r2SCAN run on EuNi2P2 (space group I4/mmm) finished: atomic volume = 14.6 Å³ per atom [experiment: volume 14.68 Å³/atom (diffraction)]
r2SCAN run on Cu3Se4 (space group C2/m) finished: atomic volume = 18.6 Å³ per atom
r2SCAN run on Sc2MgAg (space group Fm-3m) finished: atomic volume = 21.3 Å³ per atom
r2SCAN run on LaRuIn (space group Pnma) finished: atomic volume = 22.9 Å³ per atom
r2SCAN run on Sm3Rh2 (space group R-3) finished: atomic volume = 24.4 Å³ per atom [experiment: volume 24.08 Å³/atom (diffraction)]
r2SCAN run on Hf3FeAl12 (space group P4/mmm) finished: atomic volume = 16.1 Å³ per atom
r2SCAN+rVV10 run on YCl4 (space group C2/m) finished: atomic volume = 33.9 Å³ per atom
r2SCAN run on FePd (space group P4/nmm) finished: atomic volume = 13.7 Å³ per atom
r2SCAN run on LuPtIn (space group P-62m) finished: atomic volume = 20.8 Å³ per atom
r2SCAN run on RbNa2InF6 (space group R3) finished: atomic volume = 15.9 Å³ per atom
r2SCAN run on SmCuOTe (space group P4/nmm) finished: atomic volume = 19.3 Å³ per atom
r2SCAN run on Mn2Ge (space group I4/mmm) finished: atomic volume = 14.8 Å³ per atom
r2SCAN run on Mg17MnAl11 (space group Cm) finished: atomic volume = 19.6 Å³ per atom
r2SCAN+rVV10 run on La3Te (space group Pnma) finished: atomic volume = 33.6 Å³ per atom
r2SCAN run on Cu2(OH)3Cl (space group C2/m) finished: atomic volume = 10.5 Å³ per atom [experiment: Cu2(OH)3Cl (P21/c): volume 10.57 Å³/atom (diffraction)]
r2SCAN+rVV10 run on Ag2GaAsSe4 (space group I-4) finished: atomic volume = 26.0 Å³ per atom
r2SCAN run on NiPd5Se8 (space group F-43m) finished: atomic volume = 20.3 Å³ per atom
r2SCAN run on HfCo2Sn2 (space group Pmmn) finished: atomic volume = 17.4 Å³ per atom
r2SCAN+rVV10 run on C8H2Cl2N2O2 (space group Pnma) finished: atomic volume = 13.4 Å³ per atom
r2SCAN run on Y4CuTe (space group Pnma) finished: atomic volume = 26.8 Å³ per atom
r2SCAN run on CaCuTeF (space group P4/nmm) finished: atomic volume = 18.8 Å³ per atom
r2SCAN run on ordered RhSn0.5Ge0.5 (space group Pmmn) finished: atomic volume = 17.2 Å³ per atom
r2SCAN run on La3RhAg (space group Cmcm) finished: atomic volume = 29.3 Å³ per atom
r2SCAN run on La3Fe7Al2 (space group R-3m) finished: atomic volume = 17.6 Å³ per atom
r2SCAN run on K2(N3)Cl (space group P4/mbm) finished: atomic volume = 20.1 Å³ per atom
r2SCAN run on LaAgAsO (space group P4/nmm) finished: atomic volume = 19.8 Å³ per atom
r2SCAN+U run on Na2LiMnCl6 (space group P1) finished: atomic volume = 22.6 Å³ per atom
r2SCAN run on SrAlB3O6F2 (space group P21/c) finished: atomic volume = 11.4 Å³ per atom
r2SCAN run on Ti5MnFe6 (space group Immm) finished: atomic volume = 13.4 Å³ per atom
r2SCAN run on TaMnRhPt (space group Pmmm) finished: atomic volume = 14.8 Å³ per atom
r2SCAN run on CsGaMo2O8 (space group P-3m1) finished: atomic volume = 18.6 Å³ per atom
r2SCAN run on U3Au3Sn4 (space group I-43d) finished: atomic volume = 24.9 Å³ per atom